Computed values

trigonal TiSnTaSe6 (space group P3m1), -2% equibiaxial strain in (10-10) by HSE06+D3(BJ) → density of states within about 0.2 eV of the Fermi level 0.235 states/eV per atom, energy relative to the unstrained cell 6.241 meV/atom, mean in-plane stress, positive in tension -2.424 GPa
tetragonal PtNi4 (space group I4/m) by PBEsol → density of states within about 0.2 eV of the Fermi level 1.488 states/eV per atom, spin polarisation near the Fermi level -73.27 %, largest spin moment on one atom 0.667 μB
L12 Ni3In, +1.2% strain applied along the [001] axis by r2SCAN → density of states within about 0.2 eV of the Fermi level 0.692 states/eV per atom, mean Fermi velocity 2.941 10⁵ m/s, spin polarisation near the Fermi level -64.08 %, largest spin moment on one atom 0.362 μB, energy relative to the unstrained cell 0.650 meV/atom, uniaxial stress, positive in tension 1.447 GPa
ScCdNi4 (space group F-43m) by AM05 → density of states within about 0.2 eV of the Fermi level 0.723 states/eV per atom
orthorhombic InAuSb2 (space group Pmm2) by HSE12s+SOC (remark: doubtful: the cells may differ in a second way, such as a distortion that only some of them made, so their differences needn't come from the stated change) → density of states within about 0.2 eV of the Fermi level 0.374 states/eV per atom, mean Fermi velocity 10.18 10⁵ m/s
tetragonal LaSi2Al2 (space group I4/mmm), using the LaGa2Al2 cell parameters by PBEsol+SOC → density of states within about 0.2 eV of the Fermi level 0.548 states/eV per atom
MgRuGa (space group Pmmm), +1.6% biaxial strain in the (100) plane by optB88-vdW → density of states within about 0.2 eV of the Fermi level 0.649 states/eV per atom, mean Fermi velocity 4.225 10⁵ m/s, energy relative to the unstrained cell 3.799 meV/atom, mean in-plane stress, positive in tension 2.004 GPa
TiCu2 (space group P6/mmm), on the lattice of TiAg2 by r2SCAN → density of states within about 0.2 eV of the Fermi level 0.919 states/eV per atom, mean Fermi velocity 3.497 10⁵ m/s
trigonal SrLaPt2P2 (space group P-3m1) by r2SCAN → density of states within about 0.2 eV of the Fermi level 0.195 states/eV per atom
rhombohedral Pt2Cu3 (space group R-3m) by PBEsol → density of states within about 0.2 eV of the Fermi level 0.371 states/eV per atom, shear modulus (Hill average) 82.87 GPa, Young's modulus (Hill average) 220.5 GPa, elastic constant C11 375.5 GPa, elastic constant C12 151.8 GPa, elastic constant C13 142.1 GPa
tetragonal MoGaSb (space group I4mm) by TM → density of states within about 0.2 eV of the Fermi level 0.158 states/eV per atom, mean Fermi velocity 3.403 10⁵ m/s
cubic MgPdNiIn (space group F-43m) by r2SCAN → density of states within about 0.2 eV of the Fermi level 0.480 states/eV per atom, mean Fermi velocity 7.343 10⁵ m/s, Drude plasma energy (mean over directions) 7.093 eV, resistivity times mean free path, ρλ (mean over directions) 8.014 10⁻¹⁶ Ω m²
tetragonal Pd7In (space group I4/mmm), +2% strain applied along the [100] axis by vdW-DF-C09 → density of states within about 0.2 eV of the Fermi level 1.273 states/eV per atom
L12 Mn3Ge (space group Pm-3m), -2.4% strain applied along the [001] axis by SCAN+rVV10 → density of states within about 0.2 eV of the Fermi level 0.824 states/eV per atom, mean Fermi velocity 1.566 10⁵ m/s, spin polarisation near the Fermi level -79.73 %, largest spin moment on one atom 2.343 μB, energy relative to the unstrained cell -16.00 meV/atom, uniaxial stress, positive in tension -0.388 GPa [observed: unstrained Mn3Ge (Pm-3m): ordered moment 0.87 μB (powder, for Mn, saturation magnetisation per Mn)]
tetragonal SrAgGe3 (space group I4mm) by HSE06 → density of states within about 0.2 eV of the Fermi level 0.220 states/eV per atom
cubic TiAgAl2 (space group Fm-3m) by PBEsol → density of states within about 0.2 eV of the Fermi level 0.858 states/eV per atom, mean Fermi velocity 2.785 10⁵ m/s, shear modulus (Hill average) 31.17 GPa, Young's modulus (Hill average) 85.37 GPa, elastic constant C11 129.7 GPa, elastic constant C12 98.53 GPa
monoclinic PbSi3 (space group C2/m), using the GeSi3 cell parameters by PBEsol → density of states within about 0.2 eV of the Fermi level 0.191 states/eV per atom
tetragonal CoAl4 (space group I4/mmm), +2.25% [110]/[001] shear strain by rSCAN → density of states within about 0.2 eV of the Fermi level 0.393 states/eV per atom
cubic TaNiSi (space group F-43m), pressurized to 20 GPa by AM05 → density of states within about 0.2 eV of the Fermi level 0.678 states/eV per atom, mean Fermi velocity 4.121 10⁵ m/s
orthorhombic MoNb2TaC4 (space group Pmm2) by HSE06 → density of states within about 0.2 eV of the Fermi level 0.332 states/eV per atom
Sn3Ge4C (space group P3m1) by HSE06 → density of states within about 0.2 eV of the Fermi level 0.085 states/eV per atom
cubic NiAlGe (space group F-43m), +1.6% strain applied along the [110] axis by r2SCAN → density of states within about 0.2 eV of the Fermi level 0.331 states/eV per atom, mean Fermi velocity 9.075 10⁵ m/s, energy relative to the unstrained cell 2.163 meV/atom, uniaxial stress, positive in tension 2.773 GPa
cubic LaYGaSi (space group F-43m) by LDA → density of states within about 0.2 eV of the Fermi level 0.725 states/eV per atom, mean Fermi velocity 4.276 10⁵ m/s
monoclinic Sn7Ge (space group Cm), pressurized to 6 GPa by vdW-DF-cx → density of states within about 0.2 eV of the Fermi level 0.077 states/eV per atom
trigonal TiReS3Se (space group P3m1) by rVV10 → density of states within about 0.2 eV of the Fermi level 0.719 states/eV per atom, spin polarisation near the Fermi level 38.15 %, shear modulus (Hill average) 18.76 GPa, Young's modulus (Hill average) 49.98 GPa, elastic constant C11 113.1 GPa, elastic constant C12 73.62 GPa
tetragonal MoRu4Al3 (space group P4/mmm) by SCAN → density of states within about 0.2 eV of the Fermi level 0.327 states/eV per atom
cubic TiIrCoAl (space group F-43m) by PBEsol+SOC → density of states within about 0.2 eV of the Fermi level 0.390 states/eV per atom, largest spin moment on one atom 0.934 μB, largest orbital moment on one atom, in size 0.013 μB
Ag2Cu3 (space group R-3m) by LAK → density of states within about 0.2 eV of the Fermi level 0.261 states/eV per atom
tetragonal Zr2TiAu (space group P4/mmm), +0.8% equibiaxial strain in (100) by PBEsol → density of states within about 0.2 eV of the Fermi level 0.879 states/eV per atom, energy relative to the unstrained cell 1.363 meV/atom, mean in-plane stress, positive in tension 1.442 GPa
monoclinic Si2GeSn (space group Cm) by LDA → density of states within about 0.2 eV of the Fermi level 0.338 states/eV per atom, mean Fermi velocity 9.115 10⁵ m/s
monoclinic Cu2CdSnSeTe3 (space group Cm), -1.5% strain applied along the [010] axis by AM05 → density of states within about 0.2 eV of the Fermi level 0.063 states/eV per atom
tetragonal ScZr4TiSi4 (space group P4/m) by r2SCAN+SOC → density of states within about 0.2 eV of the Fermi level 0.891 states/eV per atom